{"formula": "ScTiN", "sg": "P-6m2", "case": "on the lattice of ScZrN", "xc": "PBEsol", "remark": "without LO-TO splitting", "top optical phonon [cm⁻¹]": 548}
{"formula": "K2ScH5", "sg": "P4/mmm", "xc": "r2SCAN", "remark": "without LO-TO splitting", "top optical phonon [cm⁻¹]": 1613}
{"formula": "Si3 Sr1 Zn4", "sg": "P4/mmm", "xc": "PBEsol", "remark": "without LO-TO splitting", "top optical phonon [cm⁻¹]": 402}
{"formula": "thortveitite-type In2Ge2O7", "sg": "C2/m", "case": "+2.4% shear strain between [100] and [010]", "xc": "r2SCAN", "remark": "without LO-TO splitting", "top optical phonon [cm⁻¹]": 1020}
{"formula": "VRh3", "sg": "Pm-3m", "case": "+2.4% uniaxial strain along [001]", "xc": "r2SCAN", "remark": "without LO-TO splitting", "top optical phonon [cm⁻¹]": 230}
{"formula": "Bi1 Cd2 O6 Y1", "sg": "R3", "xc": "PBEsol", "remark": "without LO-TO splitting", "top optical phonon [cm⁻¹]": 616}
{"formula": "Si5C3", "sg": "R3m", "case": "-1% uniaxial strain along [0001]", "xc": "MACE-MPA-0 (machine-learned potential)", "remark": "without LO-TO splitting", "top optical phonon [cm⁻¹]": 683}
{"formula": "alpha-tin monosulfide", "case": "under uniaxial strain of -2.25% in the [010] direction", "xc": "LDA", "remark": "doubtful: it relaxed to a cell whose proportions differ from the given one's by over 8%; without LO-TO splitting", "top optical phonon [cm⁻¹]": 272}
{"formula": "copper(II) selenide", "sg": "Pmmn", "xc": "rVV10", "remark": "without LO-TO splitting", "top optical phonon [cm⁻¹]": 228, "experiment": "CuSe (hexagonal CuSe, P63/mmc): highest zone-centre phonon = 262 cm⁻¹ (powder, micro-Raman spectroscopy)"}
{"formula": "Bi1 Ni6 Sb1", "sg": "Cmmm", "xc": "PET-OMat-S (machine-learned potential)", "remark": "without LO-TO splitting", "top optical phonon [cm⁻¹]": 234}
{"formula": "Y2C electride", "sg": "R-3m", "case": "+3% shear strain between [11-20] and [1-100]", "xc": "PBEsol", "remark": "without LO-TO splitting", "top optical phonon [cm⁻¹]": 402}
{"formula": "Ta3WCo2", "sg": "Fmm2", "xc": "PBEsol", "remark": "without LO-TO splitting", "top optical phonon [cm⁻¹]": 354}
{"formula": "In4 Ir1 Rh1 Sr2", "sg": "Amm2", "xc": "r2SCAN", "remark": "without LO-TO splitting", "top optical phonon [cm⁻¹]": 159}
{"formula": "Pb2 Y1", "sg": "Cmcm", "case": "under biaxial strain of -1.5% in the (100) plane", "xc": "r2SCAN", "remark": "without LO-TO splitting", "top optical phonon [cm⁻¹]": 154}
{"formula": "Co2 Cu2 In2 Ti1 Zr1", "sg": "P-4m2", "case": "+1.6% (110) biaxial strain, out-of-plane dimension fixed", "xc": "r2SCAN", "remark": "without LO-TO splitting", "top optical phonon [cm⁻¹]": 228}
{"formula": "magnesium telluride", "sg": "R-3m", "case": "under uniaxial strain of -2% in the [11-20] direction", "xc": "r²SCAN+D3(BJ)", "remark": "without LO-TO splitting", "top optical phonon [cm⁻¹]": 266}
{"formula": "Cr1 Mo4", "sg": "I4/m", "xc": "SevenNet-l3i5 (machine-learned potential)", "remark": "without LO-TO splitting", "top optical phonon [cm⁻¹]": 215}
{"formula": "Al2 B3 N1 P4", "sg": "R3m", "xc": "PBEsol", "remark": "without LO-TO splitting", "top optical phonon [cm⁻¹]": 954}
{"formula": "Hf1 In4 Ta1", "sg": "P4/mmm", "xc": "HISS+SOC", "remark": "without LO-TO splitting", "top optical phonon [cm⁻¹]": 169}
{"formula": "copper selenophosphate", "sg": "P-43m", "case": "under biaxial strain of +1% in the (001) plane", "xc": "PBEsol", "remark": "without LO-TO splitting", "top optical phonon [cm⁻¹]": 306}
{"formula": "zircon-type bismuth vanadate", "xc": "PBEsol", "remark": "without LO-TO splitting", "top optical phonon [cm⁻¹]": 862, "experiment": "highest zone-centre phonon = 858 cm⁻¹ (Raman)"}
{"formula": "A15 trichromium silicide", "case": "under biaxial strain of -1% in the (111) plane", "xc": "HSE06", "remark": "without LO-TO splitting", "top optical phonon [cm⁻¹]": 452}
{"formula": "In2Ga2S3Se", "sg": "Cm", "xc": "rVV10", "remark": "without LO-TO splitting", "top optical phonon [cm⁻¹]": 311}
{"formula": "C1 N3 Nb2 Ta2", "sg": "Pm", "xc": "PBEsol", "remark": "without LO-TO splitting", "top optical phonon [cm⁻¹]": 695}
{"formula": "cuprite cuprous oxide", "xc": "HSE06", "remark": "without LO-TO splitting", "top optical phonon [cm⁻¹]": 627, "experiment": "highest zone-centre phonon = 605 cm⁻¹ (cuprite, single crystal, infrared reflectance with Kramers-Kronig transformation)"}
{"formula": "Au4 Br3 F1 Se4", "sg": "P1", "xc": "PET-MAD-S 1.6 (machine-learned potential)", "remark": "without LO-TO splitting", "top optical phonon [cm⁻¹]": 502}
{"formula": "Ge6 Ta1 V2", "sg": "C222", "xc": "PBEsol", "remark": "without LO-TO splitting", "top optical phonon [cm⁻¹]": 281}
{"formula": "cadmium oxide", "sg": "P63mc", "xc": "r2SCAN", "remark": "without LO-TO splitting", "top optical phonon [cm⁻¹]": 464, "experiment": "CdO (rocksalt, Fm-3m): highest zone-centre phonon = 262 cm⁻¹ (infrared measurements)"}
{"formula": "Pt1 S6 W1 Zr1", "sg": "P3m1", "xc": "r²SCAN+rVV10", "remark": "without LO-TO splitting", "top optical phonon [cm⁻¹]": 382}
{"formula": "Ni6Ga4AlTl", "sg": "I4/mmm", "xc": "PBEsol", "remark": "without LO-TO splitting", "top optical phonon [cm⁻¹]": 250}
{"formula": "In4GaP3Sb2", "sg": "R3m", "case": "at 8 GPa", "xc": "MACE-MPA-0 (machine-learned potential)", "remark": "without LO-TO splitting", "top optical phonon [cm⁻¹]": 360}
{"formula": "CrB-type YSi", "sg": "Cmcm", "case": "-1.5% uniaxial strain along [010]", "xc": "HSE06", "remark": "without LO-TO splitting", "top optical phonon [cm⁻¹]": 353}